DFT results

| Crystal | Symmetry | System | Functional | Result | experiment |
|---|---|---|---|---|---|
| Co3Fe3Mn2Hf4 | C2/m, No. 12 | - | DFT (PBEsol) | crystallographic density D_x 12.12 g/cc; mean nearest-neighbour (NN) spacing 2.524 Å; lattice constant a 8.463 Å; b-axis length 4.874 Å; lattice parameter c 8.272 Å; conventional-cell β 110.2 ° | - |
| V3TiS5Te3 | P3m1, No. 156 | - | r2SCAN+D3(BJ) | crystallographic density D_x 4.966 g/cc; mean nearest-neighbour (NN) spacing 2.464 Å; lattice constant a 3.364 Å; lattice parameter c 25.38 Å; mean Ti-site bond distance (CN = 3) 2.379 Å | - |
| Y2Mo2O7 | Fd-3m | +2% biaxial strain in the (001) plane | r2SCAN meta-GGA | crystallographic density D_x 5.761 g/cc; mean nearest-neighbour (NN) spacing 2.093 Å; shortest O–neighbor distance in the first coordination shell 2.036 Å; maximum first-shell bond length around oxygen 2.243 Å; strain component in the direction normal to (001) -1.591 % | - |
| BSe | F-43m, No. 216 | - | r2SCAN+rVV10 | crystallographic density D_x 4.958 g/cc; mean nearest-neighbour (NN) spacing 2.138 Å; lattice constant a 4.936 Å; shortest interatomic distance involving B 2.138 Å | - |
| Zn3BeSe4 | P-43m, No. 215 | -3% uniaxial strain along [001] | HSE06 hybrid DFT | crystallographic density D_x 5.074 g/cc; mean nearest-neighbour (NN) spacing 2.334 Å; shortest Se–neighbor distance in the first coordination shell 2.263 Å; maximum first-shell bond length around selenium 2.456 Å; mean ε_trans 1.080 % | - |
| CrCoH6 | R-3, No. 148 | - | r2SCAN meta-GGA | crystallographic density D_x 3.796 g/cc; mean nearest-neighbour (NN) spacing 1.555 Å; lattice constant a 4.073 Å; lattice parameter c 10.68 Å; mean H-site bond distance (CN = 2) 1.643 Å | - |
| CrKRb2I6 | P-3m1, No. 164 | - | HSE06 hybrid DFT | crystallographic density D_x 3.380 g/cc; mean nearest-neighbour (NN) spacing 3.032 Å; lattice constant a 8.218 Å; lattice parameter c 8.599 Å; mean K-site bond distance (CN = 6) 3.507 Å | - |
| LuKS2 | R-3m, No. 166 | - | DFT (PBEsol) | crystallographic density D_x 4.824 g/cc; mean nearest-neighbour (NN) spacing 2.794 Å; lattice constant a 3.909 Å; lattice parameter c 21.71 Å; mean Lu-site bond distance (CN = 6) 2.682 Å | a = 3.949 Å (X-ray diffraction) |
| MnBaSb2O8 | C2/m, No. 12 | - | HSE06 hybrid DFT | crystallographic density D_x 5.065 g/cc; mean nearest-neighbour (NN) spacing 1.939 Å; lattice constant a 8.454 Å; b-axis length 5.579 Å; lattice parameter c 7.850 Å; conventional-cell β 93.13 ° | - |
| CuAg3Cl8 | R-3m, No. 166 | - | r2SCAN meta-GGA | crystallographic density D_x 4.359 g/cc; mean nearest-neighbour (NN) spacing 2.434 Å; lattice constant a 8.897 Å; lattice parameter c 11.18 Å; avg. 1NN shell distance (Cl site) 2.483 Å | - |
| InZr2 | Cmcm, No. 63 | - | DFT (PBEsol) | crystallographic density D_x 7.577 g/cc; mean nearest-neighbour (NN) spacing 3.042 Å; lattice constant a 3.264 Å; b-axis length 15.64 Å; lattice parameter c 5.105 Å; mean Zr-site bond distance (CN = 12) 3.142 Å | - |
| In3Al3As4Bi2 | Cm | - | r2SCAN meta-GGA | crystallographic density D_x 5.551 g/cc; mean nearest-neighbour (NN) spacing 2.571 Å; lattice constant a 16.02 Å; b-axis length 4.292 Å; lattice parameter c 10.34 Å; conventional-cell β 105.8 ° | - |
| Co6WTi | Fm-3m, No. 225 | - | r2SCAN meta-GGA | crystallographic density D_x 10.87 g/cc; mean nearest-neighbour (NN) spacing 2.509 Å; lattice constant a 7.098 Å; mean W-site bond distance (CN = 12) 2.509 Å | - |
| Pb2H3Cl | P-3m1, No. 164 | - | r2SCAN meta-GGA | crystallographic density D_x 7.396 g/cc; mean nearest-neighbour (NN) spacing 2.407 Å; lattice constant a 4.118 Å; lattice parameter c 6.925 Å; mean Cl-site bond distance (CN = 14) 3.378 Å | - |
| Mg5Hg3S7Se | P3m1, No. 156 | - | HSE06 hybrid DFT | crystallographic density D_x 4.374 g/cc; mean nearest-neighbour (NN) spacing 2.487 Å; lattice constant a 4.105 Å; lattice parameter c 26.70 Å; mean Mg-site bond distance (CN = 4) 2.489 Å | - |
| Ga6Ba4O12S | I-43m, No. 217 | - | r2SCAN meta-GGA | crystallographic density D_x 4.275 g/cc; mean nearest-neighbour (NN) spacing 2.034 Å; lattice constant a 9.746 Å; mean Ba-site bond distance (CN = 3) 2.644 Å | - |